| compound | space group | case | expt. | method | remark | result |
|---|---|---|---|---|---|---|
| 4H-silver | P6_3/mmc, hexagonal | -2.4% uniaxial strain along [11-20] | - | HISS | - | frequency of the lowest Γ-point optical mode (negative values denote imaginary frequencies) 40.97 1/cm |
| W3Ir5 intermetallic | Amm2, orthorhombic | - | - | DFT (r2SCAN) | - | frequency of the lowest Γ-point optical mode (negative values denote imaginary frequencies) 101.0 1/cm |
| KLiAgVTe4 | I-4 | - | - | DFT (r2SCAN) | - | frequency of the lowest Γ-point optical mode (negative values denote imaginary frequencies) 29.11 1/cm |
| B1 F4 H3 O1 | P-1, triclinic | - | - | HSE06+D3(BJ) | - | frequency of the lowest Γ-point optical mode (negative values denote imaginary frequencies) 57.87 1/cm |
| As1 Cl1 Hg3 I2 | Pm, monoclinic | - | - | DFT-LDA | - | frequency of the lowest Γ-point optical mode (negative values denote imaginary frequencies) 20.03 1/cm |
| Cd1 S1 Te2 Zn2 | I-4m2, tetragonal | +3% uniaxial strain along [001] | - | DFT (PBEsol) | - | frequency of the lowest Γ-point optical mode (negative values denote imaginary frequencies) 37.62 1/cm |
| Sr2AlO4 | I4/mmm | - | - | HSE12s | - | frequency of the lowest Γ-point optical mode (negative values denote imaginary frequencies) 129.9 1/cm |
| PdNiSn intermetallic | P4/nmm, tetragonal | - | - | DFT (r2SCAN) | - | frequency of the lowest Γ-point optical mode (negative values denote imaginary frequencies) 54.44 1/cm |
| Cd1 In2 O6 Si1 | R3, rhombohedral | - | - | MACE-MPA-0 (machine-learned potential) | - | frequency of the lowest Γ-point optical mode (negative values denote imaginary frequencies) 95.49 1/cm |
| Ca2ZnY intermetallic | P4mm, tetragonal | - | - | DFT (PBEsol) | - | frequency of the lowest Γ-point optical mode (negative values denote imaginary frequencies) 90.57 1/cm; e-ph resistivity at 300 K (I ∥ ab) 93.83 μΩ·cm; phonon resistivity ρph parallel to c at T = 300 K 89.25 μΩ·cm; λep 0.472; electron MFP at 300 K 3.000 nm |
| RuPdAs | F-43m | - | - | optB88-vdW | - | frequency of the lowest Γ-point optical mode (negative values denote imaginary frequencies) 194.8 1/cm |
| SrCaBi4O8 (strontium calcium bismuth oxide) | Cm, monoclinic | +2.4% biaxial strain in the (100) plane, other dimensions held | - | PET-OMAD-S+D3(BJ) (machine-learned potential) | - | frequency of the lowest Γ-point optical mode (negative values denote imaginary frequencies) 30.31 1/cm |
| Al2SnS (aluminum tin sulfide) | I-42d, tetragonal | - | - | DFT (PBEsol) | - | frequency of the lowest Γ-point optical mode (negative values denote imaginary frequencies) 61.97 1/cm |
| CsZn4BiAs2 | P4/mmm | -2% uniaxial strain along [001] | - | DFT (PBEsol) | - | frequency of the lowest Γ-point optical mode (negative values denote imaginary frequencies) -47.06 1/cm |
| cubic perovskite silver tantalate | - | - | - | DFT (PBEsol) | doubtful: two programs disagree under PBEsol | frequency of the lowest Γ-point optical mode (negative values denote imaginary frequencies) -33.20 1/cm |
| Mn2CoAl intermetallic | F-43m, cubic | +0.5% uniaxial strain along [001] | - | DFT (PBEsol) | doubtful | frequency of the lowest Γ-point optical mode (negative values denote imaginary frequencies) 255.4 1/cm |
| A15 Mo3Ir | - | -2% uniaxial strain along [111] | - | DFT (r2SCAN) | - | frequency of the lowest Γ-point optical mode (negative values denote imaginary frequencies) 84.77 1/cm |
| Hg2 S2 Se3 Zn3 | R3m, rhombohedral | - | - | Stillinger-Weber (force field) | - | frequency of the lowest Γ-point optical mode (negative values denote imaginary frequencies) 33.96 1/cm |
| Pd5Pb intermetallic | C2/m, monoclinic | - | - | DFT (r2SCAN) | - | frequency of the lowest Γ-point optical mode (negative values denote imaginary frequencies) 77.65 1/cm |
| V2Cu3 | I4/mmm | - | - | DFT (PBEsol) | - | frequency of the lowest Γ-point optical mode (negative values denote imaginary frequencies) 118.0 1/cm |
| RbY2CsS4 (rubidium yttrium cesium sulfide) | P-6m2, hexagonal | - | - | DFT (r2SCAN) | - | frequency of the lowest Γ-point optical mode (negative values denote imaginary frequencies) 46.08 1/cm |
| CsGaCdBr6 (cesium gallium cadmium bromide) | P312, trigonal | on the lattice of CsScCdBr6 | - | DFT (PBEsol) | - | frequency of the lowest Γ-point optical mode (negative values denote imaginary frequencies) 32.58 1/cm |
| LiBiTi2O6 | P4mm | - | - | PBE0 | - | frequency of the lowest Γ-point optical mode (negative values denote imaginary frequencies) 70.22 1/cm |
| chalcopyrite zinc silicon nitride | - | - | - | DFT-LDA | - | frequency of the lowest Γ-point optical mode (negative values denote imaginary frequencies) 185.6 1/cm |
| SnCdSe2 (tin cadmium selenide) | P-4m2, tetragonal | - | - | vdW-DF-C09 | - | frequency of the lowest Γ-point optical mode (negative values denote imaginary frequencies) -44.96 1/cm |
| Mg2SiO4 | Fd-3m | +1.5% uniaxial strain along [111] | unstrained Mg2SiO4 (forsterite, Pnma): thermal conductivity 3 W/(m K) (ceramic, 298 K), thermal conductivity 3.3 W/(m K) (ceramic) | DFT (PBEsol) | - | frequency of the lowest Γ-point optical mode (negative values denote imaginary frequencies) 197.3 1/cm; isotropic average of the lattice thermal conductivity tensor at 300 K 28.48 W/(m·K); κph(300 K) perpendicular to the c axis 28.66 W/(m·K); c-axis lattice thermal conductivity at 300 K 28.13 W/(m·K); κl,avg (300 K, no isotope scattering) 29.25 W/(m·K) |
| CdI2-type tin diselenide | - | - | thermal conductivity 6.9 W/(m K) (single crystal, in the basal plane, 300 K, laser flash), thermal conductivity 0.9 W/(m K) (single crystal, along c, 300 K, laser flash) | r²SCAN+D3(BJ) | - | frequency of the lowest Γ-point optical mode (negative values denote imaginary frequencies) 123.0 1/cm; isotropic average of the lattice thermal conductivity tensor at 300 K 6.846 W/(m·K); κph(300 K) perpendicular to the c axis 9.692 W/(m·K); c-axis lattice thermal conductivity at 300 K 1.154 W/(m·K); κl,avg (300 K, no isotope scattering) 6.979 W/(m·K) |
| In5AlAs2Sb4 | P3m1 | +2% biaxial strain in the (0001) plane | - | DFT (r2SCAN) | - | frequency of the lowest Γ-point optical mode (negative values denote imaginary frequencies) 25.17 1/cm |
| LiSeSbS | Pm | - | - | rev-vdW-DF2 | - | frequency of the lowest Γ-point optical mode (negative values denote imaginary frequencies) 65.24 1/cm |
| TiRu2NiAl2 intermetallic | Cmmm, orthorhombic | - | - | DFT (r2SCAN) | - | frequency of the lowest Γ-point optical mode (negative values denote imaginary frequencies) 165.7 1/cm |
| Cd1 Cu2 Se4 Si1 | Pmn2_1, orthorhombic | - | - | PET-OMat-S (machine-learned potential) | - | frequency of the lowest Γ-point optical mode (negative values denote imaginary frequencies) 28.73 1/cm |
| TlVF6 | R-3m | on the lattice of TlTaF6 | - | PET-MAD-S 1.6 (machine-learned potential) | - | frequency of the lowest Γ-point optical mode (negative values denote imaginary frequencies) -64.49 1/cm |